Computed values

- 3R-MoS2 (space group R3m), +1.5% shear strain between [1-100] and [0001]: LDA harmonic average of the effective mass of holes over crystal directions 0.648 mₑ, total energy per atom referenced to zero strain 0.329 meV/atom, shear stress component 0.426 GPa; vs expt.: unstrained MoS2 (2H, P63/mmc): hole mass = 0.8 m_e (in the basal plane, 20 K, ARPES)
- InGa₂TeSe₂, two-dimensional (2D) nanosheet, in-plane uniaxial ε = +3%, ⊥ shortest lattice translation: r²SCAN harmonic average of the effective mass of holes over crystal directions 0.256 mₑ, total energy per atom referenced to zero strain 5.310 meV/atom, uniaxial stress as force per unit width (positive for tension) 1.718 N/m
- tetragonal RaAgSF (space group P4/nmm, #129): r²SCAN harmonic average of the effective mass of holes over crystal directions 0.818 mₑ
- Lu2MoWN6 (space group R3): GGA-PBEsol (remark: doubtful) harmonic average of the effective mass of holes over crystal directions 0.916 mₑ
- orthorhombic ordered Cd₀.₅Hg₀.₅S (space group Pna2₁, #33), +1.5% biaxial strain in (001), no Poisson relaxation: GGA-PBEsol (remark: doubtful: the gap is so narrow that the bands may be inverted) harmonic average of the effective mass of holes over crystal directions 0.122 mₑ
- monoclinic C₂I₄O₂Pt₂ (space group C2/c, #15): r2SCAN+D3(BJ) (remark: doubtful) harmonic average of the effective mass of holes over crystal directions 1.887 mₑ
- Na2YBiO4 (space group P2/m): LDA harmonic average of the effective mass of holes over crystal directions 1.006 mₑ
- triclinic GaBiV₂O₈ (space group P1̄, #2): r²SCAN (remark: doubtful) harmonic average of the effective mass of holes over crystal directions 1.663 mₑ
- K3Tl3H4F2 (space group C2), on the lattice of Cs3K3H4F2: r²SCAN (remark: doubtful) harmonic average of the effective mass of holes over crystal directions 0.691 mₑ
- tetragonal K₂HgSiSe₄ (space group I4̄2m, #121): LDA harmonic average of the effective mass of holes over crystal directions 0.945 mₑ
- tetragonal ordered Zr₀.₇₅Ti₀.₂₅O₂ (space group I4̄2m, #121), +0.8% isotropic strain within the (001) plane: GGA-PBEsol (remark: doubtful) harmonic average of the effective mass of holes over crystal directions 1.632 mₑ
- orthorhombic Ga₂BPAs₂ (space group Imm2, #44): GGA-PBEsol (remark: doubtful: the gap is so narrow that the bands may be inverted) harmonic average of the effective mass of holes over crystal directions 0.173 mₑ